{"compound": "tetragonal Pb3 S1 Te2", "space_group": "I4/mmm", "system": "neutral Pb vacancy (V_Pb) (next to 4 S and 2 Te), 30-atom supercell", "method": "r2SCAN", "theoretical largest spacing between adjacent energy levels near the Fermi level [eV]": 1.029, "theoretical electronic gap between occupied and empty levels [eV]": 0.000}
{"compound": "W3MoSe8", "space_group": "P-6m2", "system": "neutral Se vacancy (site 3 of 4), 36-atom cell", "method": "rev-vdW-DF2", "theoretical largest spacing between adjacent energy levels near the Fermi level [eV]": 0.687, "theoretical electronic gap between occupied and empty levels [eV]": 0.687}
{"compound": "rhombohedral zinc silicon nitride", "space_group": "R3m", "system": "C atom occupying a N lattice site (C_N) (next to 3 Si and 1 Zn), substituted fraction x = 1/14", "method": "r2SCAN", "theoretical largest spacing between adjacent energy levels near the Fermi level [eV]": 1.782, "theoretical electronic gap between occupied and empty levels [eV]": 0.000}
{"compound": "half-Heusler ZrCoSb", "space_group": "F-43m", "method": "PBEsol", "theoretical largest spacing between adjacent energy levels near the Fermi level [eV]": 1.068, "theoretical electronic gap between occupied and empty levels [eV]": 1.068}
{"compound": "trigonal Cd1 H2 O2", "space_group": "P-3m1", "system": "at a (0001) biaxial strain of +1%, indices referred to the ordered structure's axes", "method": "HSE06@PBE", "theoretical largest spacing between adjacent energy levels near the Fermi level [eV]": 3.172, "theoretical electronic gap between occupied and empty levels [eV]": 3.172, "experimental value": "Cd1 H2 O2 (P-3m1): band gap 4.45 eV (nanostructure, 40 nm, optical absorption)"}
{"compound": "Mg6ZnS7", "space_group": "R-3m", "system": "neutral H interstitial, 42-atom cell", "method": "r2SCAN+D3(BJ)", "theoretical largest spacing between adjacent energy levels near the Fermi level [eV]": 2.329, "theoretical electronic gap between occupied and empty levels [eV]": 0.000}
{"compound": "monoclinic zinc(II) sulfide", "space_group": "Cm", "system": "neutral native S interstitial (S_i), 30-atom supercell", "method": "HSE06@PBE", "theoretical largest spacing between adjacent energy levels near the Fermi level [eV]": 2.461, "theoretical electronic gap between occupied and empty levels [eV]": 2.461, "experimental value": "undoped ZnS (phase not stated): band gap 3.68 eV (300 K, direct)"}
{"compound": "α-cristobalite GeO2", "space_group": "P41212", "method": "HSE06@PBE", "theoretical largest spacing between adjacent energy levels near the Fermi level [eV]": 5.286, "theoretical electronic gap between occupied and empty levels [eV]": 5.286, "experimental value": "GeO2 (rutile, P42/mnm): band gap 4.6 eV (single crystal, spectroscopic ellipsometry)"}
{"compound": "monoclinic Ge3 Si5", "space_group": "Cm", "system": "neutral antisite Ge on the Si sublattice (Ge_Si) (site 2 of 5), 32-atom supercell", "method": "PBE", "theoretical largest spacing between adjacent energy levels near the Fermi level [eV]": 0.544, "theoretical electronic gap between occupied and empty levels [eV]": 0.544}
{"compound": "SnSi3Ge4", "space_group": "P-4m2", "method": "r2SCAN", "theoretical largest spacing between adjacent energy levels near the Fermi level [eV]": 0.437, "theoretical electronic gap between occupied and empty levels [eV]": 0.437}
{"compound": "trigonal Al1 Cu2 Ga1 O4", "space_group": "P-3m1", "system": "neutral Al vacancy (V_Al), 32-atom supercell", "method": "RPBE", "theoretical largest spacing between adjacent energy levels near the Fermi level [eV]": 1.029, "theoretical electronic gap between occupied and empty levels [eV]": 0.000, "experimental value": "undoped CuAl0.5Ga0.5O2 (alloy, R-3m): band gap 2.84 eV (optical absorption)"}
{"compound": "monoclinic Be1 Cd4 Te8 Zn3", "space_group": "Pm", "system": "neutral antisite Zn on the Cd sublattice (Zn_Cd) (site 2 of 4), 32-atom supercell", "method": "LDA", "theoretical largest spacing between adjacent energy levels near the Fermi level [eV]": 0.981, "theoretical electronic gap between occupied and empty levels [eV]": 0.981}
{"compound": "rhombohedral Ge1 Si3", "space_group": "R3m", "system": "neutral F at an interstitial site (F_i), 32-atom supercell", "method": "PBE", "theoretical largest spacing between adjacent energy levels near the Fermi level [eV]": 0.754, "theoretical electronic gap between occupied and empty levels [eV]": 0.000}
{"compound": "monoclinic C1 O4 Si1", "space_group": "P21", "system": "Al atom occupying a C lattice site (Al_C), substituted fraction x = 1/4", "method": "HSE06", "theoretical largest spacing between adjacent energy levels near the Fermi level [eV]": 7.152, "theoretical electronic gap between occupied and empty levels [eV]": 0.338, "net spin magnetic moment per cell [μ_B]": 1, "maximum spin magnetic moment on a single atom [μ_B]": 0.285}
{"compound": "hexagonal Be1 Na1 Sb1", "space_group": "P63/mmc", "system": "B atom occupying a Be lattice site (B_Be), -1.6% (0001) epitaxial strain, dopant fraction 1/8", "method": "HSE06", "remark": "doubtful", "theoretical largest spacing between adjacent energy levels near the Fermi level [eV]": 0.558, "net spin magnetic moment per cell [μ_B]": 0.500, "maximum spin magnetic moment on a single atom [μ_B]": 0.126}
{"compound": "In2AlAs3", "space_group": "P3m1", "system": "neutral As vacancy (next to 4 In), 24-atom cell", "method": "PBE0", "theoretical largest spacing between adjacent energy levels near the Fermi level [eV]": 0.347, "theoretical electronic gap between occupied and empty levels [eV]": 0.000}